Computed values

1. tetragonal Ru2Si3, -4.5% uniaxial strain along [001]: DFT-PBEsol volume 13.4 Å³ per atom [lab value: unstrained Ru2Si3 (P-4c2): volume 13.47 Å³/atom (diffraction)]
2. hcp Y in P63/mmc, +1.5% uniaxial strain along [11-20]: MEAM (force field) volume 33.4 Å³ per atom [lab value: unstrained Y (P63/mmc): volume 33.18 Å³/atom (diffraction)]
3. cubic LaSrCuTeO6 in F-43m, #216: DFT-PBE lowest optical phonon at the zone centre (negative if imaginary) -211.7 cm⁻¹
4. orthorhombic niobium tungsten vanadium sulfide NbWV2S8 in Imm2, #44: DFT-r2SCAN density of states within about 0.4 eV of the Fermi level 0.556 states/eV per atom
5. SrBrI, two-dimensional crystal: DFT-PBE mean in-plane Young's modulus of the sheet 15.13 N/m
6. Mg2Hg3O5 in Imm2: SevenNet-l3i5 (machine-learned potential) bulk modulus 91 GPa
7. trigonal ZrPCl in P3m1, #156: LDA (VWN) (remark: doubtful) mean electron mass 1.07 electron masses
8. rhombohedral GeHfCSn in R3m, #160: rev-vdW-DF2 density of states within about 0.2 eV of the Fermi level 0.382 states/eV per atom, mean Fermi velocity 7.060 10⁵ m/s
9. wurtzite MgTe in P6_3mc, #186, at 1.5 GPa: DFT-PBE lattice constant a 4.547 Å, lattice constant c 7.398 Å, density 3.809 g/cm³, mean distance to the nearest neighbour 2.780 Å, shortest distance from Te to its first shell of neighbours 2.780 Å, longest distance from Te to its first shell of neighbours 2.785 Å [lab value: MgTe (wurtzite, P63mc) at ambient pressure: a = 4.54, c = 7.39 Å (298 K), density 3.85 g/cm³]
10. Ta2NbN3 in P3, -1.6% uniaxial strain along [11-20]: DFT-PBEsol volume 11.2 Å³ per atom
11. tetragonal barium nickel chromium oxide Ba5Ni2CrO10 in I4/mmm, #139: PBE+U net moment 0.22 μB per atom
12. tetragonal sodium aluminum telluride NaAlTe2 in I4/mcm, #140: DFT-PBEsol (remark: doubtful) hole mass (harmonic mean over directions) 0.480 m_e